DFT results

InGaS₂ (space group P6̄m2) (+0.75% equibiaxial strain in (0001)) was studied in PET-OMat-S+D3(BJ) (machine-learned potential), where its E_strained − E_unstrained equals 0.808 meV/atom and its mean in-plane normal stress in the tension-positive convention equals 0.761 GPa.

Mn3Fe3Sn2N2 (space group P-4m2) (+1.6% biaxial strain in the (100) plane) was studied in DFT (PBE), where its DOS near EF (about ±0.2 eV) equals 0.827 states/eV per atom, its spin polarisation near the Fermi level equals -11.07 %, its highest spin moment of any atom equals 2.458 μ_B, its E_strained − E_unstrained equals 3.902 meV/atom and its mean in-plane normal stress in the tension-positive convention equals 3.596 GPa.

Within DFT (PBE), an atomically thin sheet of MoS₃ (remark: doubtful) is found to have a computed band gap of 1.16 eV.

Within PET-MAD-S 1.6 (machine-learned potential), BiTaO₄ (space group Cmmm) is found to have an average volume per atom of 14.1 Å3/atom. As measured, BiTaO4 (Pnna) has a volume of 13.72 Å³/atom (diffraction).

Al₂PAs (space group P3m1) (uniaxial [112̄0] strain of +0.5%) was studied in PET-OMat-S (machine-learned potential), where its E_strained − E_unstrained equals 0.180 meV/atom and its uniaxial stress (+ tensile, − compressive) equals 0.538 GPa.

Within r2SCAN meta-GGA, Ti₆CN₅ (space group P2/m) is found to have a lattice parameter a of 5.213 Å, a unit cell dimension b of 3.009 Å, a lattice parameter c of 7.365 Å, a D_calc of 5.307 g/cm³, an avg. NN distance rNN of 2.116 Å and an angle β between the conventional lattice vectors a and c of 90.03 degrees.

Within DFT (PBEsol), hexagonal Pt₂Si (uniaxial [11̄00] strain of +3%) is found to have a mean ε_trans of -1.270 %.

Within DFT (PBE), Pd₂HgAg (space group C2/m) is found to have a lattice parameter a of 9.349 Å, a unit cell dimension b of 2.986 Å, a lattice parameter c of 5.042 Å, a D_calc of 12.54 g/cm³, an avg. NN distance rNN of 2.850 Å and an angle β between the conventional lattice vectors a and c of 101.1 degrees.

InLiO (space group P4/mmm) was studied in DFT (PBEsol), where its DOS near EF (about ±0.2 eV) equals 0.154 states/eV per atom and its Fermi-surface average of vF equals 7.377 10⁵ m/s.

TaNbO5 (space group Pm) (+2% uniaxial strain along [001]) was studied in GW (G0W0@PBE), where its computed band gap equals 3.49 eV.

Within EAM (force field), Ta₂W₃ (space group C2/m) is found to have a VRH shear modulus G of 114.4 GPa, an E_VRH of 299.0 GPa, a ν (Hill average) of 0.307, a longitudinal sound velocity vl (polycrystalline) of 4.740 km/s, a S-wave velocity of the polycrystalline material of 2.502 km/s and a Debye temperature derived from elastic moduli of 326.4 K. Measurements on Ta0.40W0.60 (alloy, A2 (bcc), Im-3m) find a Debye temperature of 317 K (calorimetric, low-temperature limit). Measurements on Ta0.4W0.6 (alloy, Im-3m) find a Young's modulus of 290 GPa (polycrystal, powder metallurgy, read from smoothed curve).

Within LAK, Au2AgInSn4 (space group P2/m) (remark: doubtful: it includes the strain energy of another functional's geometry) is found to have a formation enthalpy of 0.13 eV atom⁻¹.

Within DFT (PBEsol), CaMg₁₄Nb (space group P6̄m2) (-1.6% equibiaxial strain in (0001)) is found to have an average volume per atom of 22.1 Å3/atom.

Within DFT (PBE), Li2TiF6 (space group P42/mnm) (-1.5% uniaxial strain along [100]) is found to have a lowest optical phonon frequency at Γ (imaginary shown as negative) of 76.86 1/cm, an orientationally averaged electronic relative permittivity εr,∞ of 2.432 and a directionally averaged long-wavelength refractive index of 1.560.

Within DFT (PBEsol), Ba₂PbSnO₆ (space group P4/mmm) (-2.25% equibiaxial strain in (001)) is found to have a strain component in the direction normal to (001) of 1.337 %.

NbMoAs₄ (space group Cm) (uniaxial [010] strain of +2.4%) was studied in DFT (PBE), where its average volume per atom equals 18.0 Å3/atom.

Within DFT-LDA, Sr₃Ru₂O₅Br₂ (space group I4/mmm) is found to have a DOS near EF (about ±0.4 eV) of 0.619 states/eV per atom.

Within WC, CoNiSi₂As₂ (space group R3m) (remark: doubtful: it includes the strain energy of another functional's geometry) is found to have a formation enthalpy of -0.17 eV atom⁻¹.

Within r2SCAN meta-GGA, Cs₂FBr (space group Fm3̄m) is found to have an average volume per atom of 33.8 Å3/atom.

LiAgB₂C₂ (space group P3̄m1) was studied in r2SCAN meta-GGA, where its computed band gap equals 0.18 eV.

ZrSi₂N₄ (space group R3m) (+3.6% equibiaxial strain in (0001)) was studied in r2SCAN meta-GGA, where its orientationally averaged electronic relative permittivity εr,∞ equals 6.827, its directionally averaged long-wavelength refractive index equals 2.613 and its Δn (ne − no) equals 0.040.

Within DFT (PBE), Ba₂LaTaO₆ (space group R3̄) is found to have a computed minimum direct band gap of 3.755 eV.

Within PET-OMat-S+D3(BJ) (machine-learned potential), Al₂AsSb (space group P3m1) (remark: without LO-TO splitting) is found to have a highest Γ-point phonon frequency of 359 1/cm.

α-Li₃Sb was studied in PET-MAD-S 1.6 (machine-learned potential), where its average volume per atom equals 19.6 Å3/atom. As measured, it has a volume of 19.88 Å³/atom (diffraction).

HfVNb₂N₄ (space group P2/m) was studied in PET-OMAD-S (machine-learned potential), where its average volume per atom equals 10.3 Å3/atom.

Within PBEsol+U, calcite-type ScBO₃ (space group R3̄c) is found to have an electron band mass of 1.48 m_0.

K₅Sr₂P₃ (space group Fmmm) was studied in MACE-MPA-0 (machine-learned potential) (remark: without LO-TO splitting), where its highest Γ-point phonon frequency equals 201 1/cm.

Within DFT (PBEsol), CoAl₂ (space group P3̄m1) is found to have a magnetic moment per atom of 0.16 μB/atom.

Hg3Cd4SeTe6 (space group Cm) was studied in LAK, where its hole conductivity effective mass (directional harmonic mean) equals 0.119 m_0.

Within r2SCAN meta-GGA, K₂SrNiN₆O₁₂ (space group Fm3̄) (pressurized to 4.5 GPa) is found to have an average volume per atom of 11.8 Å3/atom. In experiments on K2SrNiN6O12 (Fm-3) at ambient pressure, the volume is 13.18 Å³/atom (diffraction).

Within DFT-LDA, Sn₃Si₃C₂Ge₄ (space group Pmm2) is found to have a DOS near EF (about ±0.4 eV) of 0.140 states/eV per atom.

HfZr₂Ni₃ (space group Amm2) (uniaxial [100] strain of +2.4%) was studied in DFT (PBE), where its lattice parameter a equals 12.51 Å, its unit cell dimension b equals 3.248 Å, its lattice parameter c equals 9.860 Å, its D_calc equals 8.907 g/cm³, its avg. NN distance rNN equals 2.673 Å and its minimum distance from Zr to its nearest neighbors equals 2.691 Å.